formula	symmetry	case	theory	remark	result	observed
tellurium dioxide	-	2D sheet	PBE	doubtful	lattice constant a 5.424 Å; lattice constant b 5.780 Å; mean distance to the nearest neighbour 1.941 Å; height between the outermost atoms 4.112 Å	-
Ca2PbHf3O9	P4/mmm	-	MACE-MPA-0 (machine-learned potential)	-	volume 14.0 Å³ per atom	-
ZrSi	Cmmm	-	optB88-vdW	-	volume 18.6 Å³ per atom	ZrSi (Cmcm): volume 17.49 Å³/atom (diffraction)
monoclinic BiFe2SbO6	Cm, monoclinic	-	LDA	-	net magnetic moment 0.98 μB per atom	-
monoclinic MgCuZn2O4	Cm, monoclinic	-	PBE	-	volume 12.2 Å³ per atom	-
orthorhombic Ir2Co2P	Ccc2, orthorhombic	-	PBE	-	formation energy -0.06 eV per atom	-
rhombohedral InGa2AlSe6	R3, rhombohedral	-3% axial strain in the [0001] direction	PBEsol	-	mean transverse strain 0.791 %	-
orthorhombic PZT 50/50	Pmm2, orthorhombic	-	rSCAN	doubtful: it includes the strain energy of another functional's geometry	formation energy -2.69 eV per atom	-
orthorhombic Sr2BiTaO6	Pmm2, orthorhombic	in the unit cell of Ba2BiTaO6	PBEsol	-	lowest optical phonon at the zone centre (negative if imaginary) -85.25 cm⁻¹; mean electronic relative permittivity 4.469; long-wavelength refractive index (mean over directions) 2.114	-
monoclinic CuC5N3H4S	P2_1, monoclinic	-	r²SCAN+D3(BJ)	-	volume 11.1 Å³ per atom	volume 12.08 Å³/atom (293 K, diffraction)
rhombohedral Y3Sc3InN7	R3m, rhombohedral	-	PET-OMat-S (machine-learned potential)	-	bulk modulus 167 GPa	-
defect chalcopyrite cadmium indium telluride	I-4, tetragonal	+0.8% axial strain in the [001] direction	PBE	-	mean electron effective mass 0.09 electron masses	unstrained CdIn2Te4 (I-4): electron mass 0.15 m_e (approximate, nearly independent of composition across the CdIn2Se4-CdIn2Te4 alloys, thermoelectric power)
orthorhombic ordered Ta0.5Nb0.5As	Imm2, orthorhombic	-	PET-OMat-S (machine-learned potential)	-	bulk modulus 168 GPa	-
rhombohedral InGa2AlO6	R3, rhombohedral	-	MACE-MPA-0 (machine-learned potential)	-	volume 10.3 Å³ per atom	-
monoclinic ordered Hf0.5Zr1.5Cu	P2/m, monoclinic	shear strain of +1.5% between the [001] and [010] directions	r2SCAN	-	density of states within about 0.4 eV of the Fermi level 0.613 states/eV per atom	-
orthorhombic lithium cobalt phosphate	Pnma, orthorhombic	+3% axial strain in the [010] direction	PBE	-	longest distance from Co to its first shell of neighbours 2.321 Å; mean transverse strain -0.739 %	-
monoclinic Ag2Cu2TeO6	C2/m, monoclinic	-	PBE0	-	largest spin moment on one atom 0.750 μB	-
Mn2NAs	P-6m2	-	r2SCAN	doubtful: it includes the strain energy of another functional's geometry	formation energy -0.02 eV per atom	-
rhombohedral NaBiPI	R3m, rhombohedral	in the unit cell of AgBiPI	PBEsol	-	lowest optical phonon at the zone centre (negative if imaginary) 74.05 cm⁻¹	-
CaF2-type nickel disilicide	-	pressure: 8 GPa	PBE	-	volume 12.8 Å³ per atom	NiSi2 (Fm-3m) at ambient pressure: volume 13.17 Å³/atom (diffraction)
trigonal InGaPBi	P3m1, trigonal	-	PBE	-	volume 29.6 Å³ per atom	-
tetragonal CSi9	I-4m2, tetragonal	-	PBE	-	lowest optical phonon at the zone centre (negative if imaginary) 106.1 cm⁻¹	-
Hf3P2S3	P-62m	+1.2% uniaxial strain along [11-20]	PBE	-	density of states within about 0.2 eV of the Fermi level 0.144 states/eV per atom	-
rock-salt LiCl	Fm-3m	at 1.5 GPa	LDA	-	calculated band gap 6.51 eV	LiCl (Fm-3m) at ambient pressure: band gap 9.5 eV (approximate, exciton absorption not clearly separated, optical absorption)